First-principles data

crystal	space group	case	expt.	method	remark	result
trigonal ordered SnS1.25Se0.75	P3m1	-1.5% biaxial strain parallel to (0001)	-	MACE-MPA-0+D3(BJ) (machine-learned potential)	-	E(ε) − E(0) 5.234 meV atom⁻¹; mean in-plane stress (negative in compression) -2.441 GPa
tetragonal HfZr2N3	I4/mmm	under uniaxial strain of +1.6% in the [001] direction	-	SevenNet-0 (machine-learned potential)	-	E(ε) − E(0) 3.328 meV atom⁻¹; uniaxial stress (+ tensile, − compressive) 5.397 GPa
rhombohedral YOF	-	-	-	PET-OMat-S (machine-learned potential)	-	wavenumber of the lowest-lying optical phonon at the Brillouin zone centre (negative if imaginary) 131.7 cm^-1
triclinic Re2O4Cl5	P1	+1.5% biaxial strain parallel to (001)	-	rev-vdW-DF2	-	net spin moment 0.1 μB per atom
orthorhombic Hf3SnO8	Amm2	+2.4% biaxial strain parallel to (001)	-	PET-MAD-S 1.6+D3(BJ) (machine-learned potential)	-	V/N 12 A^3/atom
TaSnS3Se	P3m1	-	-	MACE-MPA-0 (machine-learned potential)	doubtful: it includes the strain energy of another functional's geometry	ΔE_f -0.5 eV atom⁻¹
rhombohedral Al4C3	-	+1.5% biaxial strain parallel to (0001)	-	DFT-LDA	-	reciprocal of the direction-averaged inverse hole effective mass 0.794 m₀; E(ε) − E(0) 6.783 meV atom⁻¹; mean in-plane stress (negative in compression) 6.362 GPa
orthorhombic FeCoPtNi	Pmm2	uniaxial strain ∥ [010]: +1.6%, transverse dimensions constant	-	vdW-DF-C09	-	calculated E_g 0.0 eV
HfSnO4	Cmmm	-	-	DFT-LDA	-	V/N 12 A^3/atom
trigonal ordered ZnS0.5Se0.5	P3m1	-	-	DFT (PBE)	-	calculated E_g 1.7 eV
NaCl-type RbBr	-	under uniaxial strain of -2% in the [001] direction	-	DFT-LDA	-	reciprocal of the direction-averaged inverse hole effective mass 1.219 m₀
orthorhombic ScTaGa2	Pmm2	-	-	r2SCAN meta-GGA	doubtful: it includes the strain energy of another functional's geometry	ΔE_f -0.2 eV atom⁻¹
Au	Fm-3m	-	volume = 16.96 Å³/atom (diffraction)	r2SCAN meta-GGA	-	V/N 18 A^3/atom
cubic IrAu3N	Pm-3m	-	-	SevenNet-0 (machine-learned potential)	-	compression modulus 197 GPa
trigonal ordered Al0.75Ga0.25N	P3m1	applied [1-100]–[0001] shear of +1.5%	-	DFT (PBE)	-	mean NN distance 1.913 Å; d_min(N–first shell) 1.906 Å; longest N–neighbour distance in the first coordination sphere 1.988 Å
rhombohedral ordered Sn0.1Ge0.1Si0.8	R3m	+0.75% biaxial strain parallel to (0001)	-	PET-OMAD-S (machine-learned potential)	-	V/N 22 A^3/atom
tetragonal Co3P2O9	I4cm	-	-	PBE+U	-	net spin moment 0.2 μB per atom
galena (PbS)	Fm-3m	pressurized to 2 GPa	PbS (Fm-3m) at ambient pressure: volume = 26.15 Å³/atom (diffraction)	SevenNet-0 (machine-learned potential)	-	V/N 26 A^3/atom
orthorhombic HgMnHfF7	Cmcm	-	-	PBE+U	-	ΔE_f -3.2 eV atom⁻¹
wurtzite AlN	P63mc	at 3 GPa	-	DFT (PBEsol)	-	reciprocal of the direction-averaged inverse hole effective mass 0.653 m₀
monoclinic TaW3	P2/m	-	-	DFT (PBE)	-	density of states N(E) averaged over approximately E_F ± 0.2 eV 0.348 states/eV per atom; avg. Fermi velocity v_F 7.511 10⁵ m/s
hexagonal MoTaS2Se2	P-6m2	fixed MoReS2Se2 cell	-	PBE+D3(BJ)	-	DOS(E_F) 0.464 states/eV per atom
orthorhombic RbLaMgO3	Imm2	pressurized to 2 GPa	-	DFT (PBEsol)	-	V/N 15 A^3/atom
rhombohedral ordered InAs0.6Sb0.4	R3m	-	-	DFT (PBE)	-	V/N 32 A^3/atom